Within GGA-PBEsol, hexagonal FeGe (space group P6/mmm) is found to have an electronic density of states near the Fermi level (within about 0.2 eV) of 0.789 states/eV per atom, a degree of spin polarisation around EF of -56.77 %, a largest local spin magnetic moment μ_spin of 1.347 Bohr magnetons, a MAE (positive for easy axis) of 0.041 meV per atom, a magnetocrystalline anisotropy constant K (K > 0 for an easy axis) of 0.481 MJ/m³ and a mL (most magnetic element) of 0.044 Bohr magnetons. When it is measured, the ordered moment is 1.6 μB (single crystal, for Fe, 4.2 K, single-crystal neutron diffraction).
monoclinic AsS2 (space group P2_1) was studied in HSE06+D3(BJ) (remark: doubtful: it includes the strain energy of another functional's geometry), where its E_form equals -0.18 eV/atom.
In3Sc2N5 (space group C2/m) was studied in GGA-PBEsol, where its cell volume per atom equals 12.0 Å3/atom.
hexagonal ZnCaSSe (space group P6_3mc) was studied in LDA, where its theoretical lowest direct bandgap equals 1.370 eV.
Within LDA, orthorhombic CBr2Te4 (space group Pna2_1) is found to have a hole eff. mass (directional harmonic avg.) of 1.101 m_0.
Within EV93, orthorhombic Pb2SrTe3 (space group Immm) is found to have an average electron effective mass of 0.18 m_0.
Within GGA-PBEsol, cubic Sc2Ca6O (space group Fm-3m) is found to have a cell volume per atom of 29.8 Å3/atom.
Within LDA, tetragonal CuIrTi2Hf2 (space group P4/mmm) is found to have an electronic density of states near the Fermi level (within about 0.2 eV) of 0.475 states/eV per atom.
Within GGA-PBEsol, rhombohedral W2Nb5 (space group R-3m) is found to have a C33 of 293.1 GPa, a C44 of 65.88 GPa, a Poisson's ratio (Voigt–Reuss–Hill average) of 0.395, a longitudinal sound velocity vl (polycrystalline) of 4.916 km s⁻¹, a polycrystalline transverse sound velocity of 2.052 km s⁻¹ and a Debye temperature ΘD from the average sound velocity of 269.3 K.
Nb3SnGe5 (space group C2) was studied in HISS+SOC, where its theoretical VBM–CBM gap equals 0.00 eV.
monoclinic NiW2TiSi4 (space group Pm) was studied in GGA-PBEsol, where its lowest zone-center optical phonon frequency (negative if imaginary) equals 87.17 1/cm.
Within rVV10, triclinic C9H5N (space group P-1) (1.5 GPa) is found to have a theoretical VBM–CBM gap of 2.72 eV.
Within PET-OMAD-S (machine-learned potential), tetragonal Hg2ZrSb (space group I-4m2) is found to have a cell volume per atom of 21.6 Å3/atom.
trigonal WNbCr2N4 (space group P3m1) (-0.8% (0001) biaxial strain) was studied in PBEsol+DMFT, where its largest long-lived d-shell local moment in the paramagnetic state equals 0.582 Bohr magnetons, its maximum instantaneous local moment of a d shell equals 2.018 Bohr magnetons and its m*/m_band equals 1.351.
Within GGA-PBEsol, tetragonal YLaO2Te (space group I4mm) (-1.6% (001) biaxial strain) is found to have a hole eff. mass (directional harmonic avg.) of 0.438 m_0, an E_strained − E_unstrained of 6.120 meV per atom and an avg. in-plane stress (+ = tension) of -3.119 GPa.
orthorhombic Zr4Ca4O11 (space group Amm2) was studied in MACE-MPA-0 (machine-learned potential), where its E_form equals -3.21 eV/atom.
IrCuO4 (space group I41md) was studied in HSE06, where its E_form equals -0.39 eV/atom.
Within r²SCAN+D3(BJ)-ATM, orthorhombic VMoNb2S8 (space group Pmm2) is found to have an E_form of -1.18 eV/atom.
monoclinic C4H9N7 (space group P2_1/m) (6 GPa) was studied in rVV10, where its cell volume per atom equals 7.2 Å3/atom. In the lab, C4H9N7 (P21/m) at ambient pressure shows a volume of 9.42 Å³/atom (273 K, diffraction).
Zn2GaMg (space group Pmma) was studied in HSE12s+SOC, where its theoretical VBM–CBM gap equals 0.00 eV.
orthorhombic Bi2GeO5 (space group Cmc2_1) was studied in LDA (remark: doubtful: it includes the strain energy of another functional's geometry), where its E_form equals -1.69 eV/atom.
HfSc2Zn3 (space group P4/mmm) was studied in HSE06, where its E_form equals -0.32 eV/atom.
Within r²SCAN+rVV10, tetragonal Bi3O4At (space group P4/mmm) is found to have a median optical excitation energy of 5.344 eV.
Within PET-MAD-S 1.6 (machine-learned potential), cubic PbCd3Te4 (space group Pm-3m) (remark: without LO-TO splitting) is found to have a highest-frequency Γ mode without LO–TO splitting of 110 1/cm.
trigonal Zr3SnSe6Te2 (space group P3m1) (4.5 GPa) was studied in HSE06, where its electronic density of states near the Fermi level (within about 0.4 eV) equals 0.149 states/eV per atom.
orthorhombic NiPtMoV (space group Pmmm) was studied in r²SCAN, where its cell length a equals 3.602 Å, its b-axis lattice constant equals 3.785 Å, its lattice constant c equals 3.955 Å, its ρ equals 12.34 g/cm^3 and its average nearest-neighbor distance ⟨dNN⟩ equals 2.612 Å.
rhombohedral NiCl3 (space group R-3) was studied in SOGGA, where its largest local spin magnetic moment μ_spin equals 0.679 Bohr magnetons.
LaPtGa3 (space group I4mm) was studied in PET-OMat-S (machine-learned potential), where its Voigt–Reuss–Hill shear modulus equals 32.38 GPa, its modulus of elasticity (Hill average) equals 86.18 GPa, its C11 equals 122.5 GPa, its C12 equals 51.32 GPa, its C13 equals 73.22 GPa and its C33 equals 127.7 GPa.
orthorhombic CuNiY (space group Pmma) (+2% biaxial strain parallel to (100), zero out-of-plane strain) was studied in SCAN+rVV10, where its electronic density of states near the Fermi level (within about 0.2 eV) equals 0.627 states/eV per atom.
trigonal LaGeNbO6 (space group P-31c) was studied in HSE06, where its E_form equals -2.70 eV/atom.
Within PET-OMat-S (machine-learned potential), hexagonal Sn2NiPdLa2 (space group P-6m2) (remark: doubtful: it relaxed to a cell whose proportions differ from the given one's by over 8%) is found to have a bulk modulus B0 of 62 GPa.
TiRh3 (space group Pm-3m) (+3.6% biaxial strain in the (110) plane, other dimensions held) was studied in GGA-PBEsol, where its average vF equals 3.665 10⁵ m/s, its E_strained − E_unstrained equals 62.45 meV per atom and its avg. in-plane stress (+ = tension) equals 18.44 GPa.